DFT results

According to PET-MAD-S 1.6 (machine-learned potential), Pt6GeSi2 (P31m, no. 157) (pressure: 6 GPa) has a volume of 14.6 Å³/atom.

As measured, Fe3Pt (Cu3Au (L1_2) type, ordered, Pm-3m) has a saturation moment per atom of 2.2 μB (extrapolated to 0 K, magnetization). At the PBE level, Fe3Pt (P4/mmm, no. 123) shows a net magnetic moment of 2.13 μB/atom.

At the PBE level, AlInAsSb (R3m, no. 160) (-0.5% [0001] uniaxial strain) shows a mean transverse strain of 0.105 %.

According to LDA, Ga4In4SSe7 (P3m1, no. 156) (pressure: 2 GPa) has a hole mass (harmonic mean over directions) of 0.136 m_e.

According to PBE, Fe4Ca2Sr2Ge3 (Cmcm, no. 63) has a volume of 21.6 Å³/atom.

At the PBEsol level, t-hafnium dioxide ((100) biaxial strain, ε = -3.6%) (remark: doubtful) shows a mean distance to the nearest neighbour of 2.061 Å, a shortest distance from O to its first shell of neighbours of 2.041 Å and a longest distance from O to its first shell of neighbours of 2.101 Å.

Measurements on MgZn3O4 (alloy, P63mc) find a band gap of 3.83 eV (film, optical absorption). According to PBEsol, MgZn3O4 (Pm) has a calculated band gap of 1.06 eV.

According to PBEsol, Zn5MgSe3Te3 (P3m1, no. 156) (sheared by +1.12% between the [11-20] and [0001] axes) has a calculated band gap of 0.66 eV.

At the PBE+U level, Ni3LiRb2F12 (C2/m, no. 12) shows a formation energy of -2.37 eV/atom.

According to PBE, LaGaO3 (Pm-3m) has a formation energy of -2.62 eV/atom.

In the lab, PbSO4 (Pnma) shows a highest zone-centre phonon of 1157 cm⁻¹ (Raman). According to PBEsol, lead sulphate (Pmn21, no. 31) (remark: without LO-TO splitting) has a highest zone-center phonon frequency of 1095 cm-1.

According to PBEsol, ordered Hf0.25Ti0.75Si2 (C222, no. 21) ((001) biaxial strain, ε = +2%) has a lattice constant a of 8.450 Å, a lattice constant b of 8.790 Å, a lattice constant c of 4.796 Å, a density of 5.098 g/cm³, a mean distance to the nearest neighbour of 2.574 Å and a shortest distance from Hf to its first shell of neighbours of 2.665 Å.

According to PBEsol, VCaSrO4 (I4mm, no. 107) has a net magnetic moment of 0.12 μB/atom.

At the SevenNet-l3i5 (machine-learned potential) level, GaScCu2O4 (P-3m1, no. 164) shows a bulk modulus of 145 GPa.

According to MACE-MPA-0 (machine-learned potential), PbMgLi2 (P63/mmc, no. 194) (remark: without LO-TO splitting) has a highest zone-center phonon frequency of 352 cm-1.

According to PBE, barium aluminum tantalate (Fm-3m, no. 225) has a lowest optical phonon at the zone centre (negative if imaginary) of 133.8 cm⁻¹.

At the vdW-DF-cx level, ScVF6 (P-31m) shows a calculated band gap of 0.00 eV.

At the LDA level, TeSe (P3221, no. 154) ((0001) biaxial strain, ε = +0.8%) (remark: without LO-TO splitting) shows a highest zone-center phonon frequency of 178 cm-1.

According to GW (G0W0@PBE), KNbO3 (Amm2) (+2.25% shear strain between [100] and [010]) has a calculated band gap of 3.18 eV.

According to SCAN, AuTe2I (Pmma) (+3% biaxial strain in the (010) plane) has a calculated band gap of 0.00 eV.

At the PET-MAD-S 1.6 (machine-learned potential) level, ordered Sn0.125Ge0.875 (Amm2, no. 38) shows a formation energy of 0.14 eV/atom.

According to LDA (VWN), ordered Hf0.25Ti0.75N (C2/m, no. 12) ((100) biaxial strain, ε = -3%) has a density of states within about 0.2 eV of the Fermi level of 0.397 states/eV per atom.

According to PBE+D3(BJ), SnWS4 (P-6m2, no. 187) (remark: doubtful: the cell is unstable against strain in DFT) has an elastic constant C11 of 193.2 GPa, an elastic constant C12 of 57.72 GPa, an elastic constant C13 of 8.50 GPa, an elastic constant C33 of 50.56 GPa and an elastic constant C44 of -14.13 GPa.

At the rSCAN level, ordered SnS0.25Se1.75 (P3m1, no. 156) shows a calculated smallest direct gap of 1.069 eV.